| Compound | Symmetry | Case | Method | Remark | Result | experiment |
|---|---|---|---|---|---|---|
| GeSi₄C₅ | Cm, #8 | uniaxial strain ∥ [010]: +3% | LDA | doubtful: it includes the strain energy of another functional's geometry | strain energy per atom 22.62 meV per atom | - |
| AlN | Fm-3m | at 6 GPa | PBE0+D3(BJ) | - | calculated minimum vertical band gap 8.273 eV | AlN (F-43m): smallest direct gap = 5.93 eV (film, spectroscopic ellipsometry) |
| spinel magnesium gallate | - | under 3 GPa | CHGNet 0.3.0 (machine-learned potential) | - | cell volume per atom 10.6 Å³ per atom | - |
| β-mercuric sulfide | - | - | Stillinger-Weber (force field) | - | bulk modulus 69 GPa | HgS (cinnabar): bulk modulus = 19.4 GPa (isothermal, powder XRD) |
| CoPdGe₂ | Pmn2₁, #31 | uniaxial strain ∥ [100]: -1.5% | rSCAN | - | cell volume per atom 14.4 Å³ per atom | - |
| Li₃PS₂Se₂ | Fmm2, #42 | uniaxial strain ∥ [001]: -3% | PBEsol | - | effective mass of electrons 0.62 m0 | - |
| Mg2SSe | R3m | - | vdW-DF-cx | - | cell volume per atom 25.2 Å³ per atom | - |
| tungsten diselenide | - | ultrathin sheet | PBE | - | lowest Γ-point phonon frequency excluding acoustic modes (imaginary reported as negative) 168.4 1/cm | - |
| Fe₃Co₄ | R3̄m, #166 | - | PBEsol | doubtful: it includes the strain energy of another functional's geometry | formation enthalpy 0.11 eV per atom | - |
| InGaNAs | P3m1, #156 | - | PBEsol | - | crystal density 6.019 g/cm3; nearest-neighbor distance averaged over all atoms 2.132 Å; lattice constant a 3.752 Å; cell length c 6.188 Å; mean bond length between the N site and its 4 nearest neighbours 2.174 Å | - |
| IrRhCo2 | P3m1 | - | revPBE | doubtful: the average over energy may be far from the value at the Fermi level itself, and can even change the other way | average DOS within approximately ±0.2 eV of the Fermi level 1.046 states/eV per atom | - |
| fcc nickel | - | - | LDA+SOC | - | total magnetic moment per atom 0.57 μB per atom | saturation moment per atom = 0.6 μB (bulk) |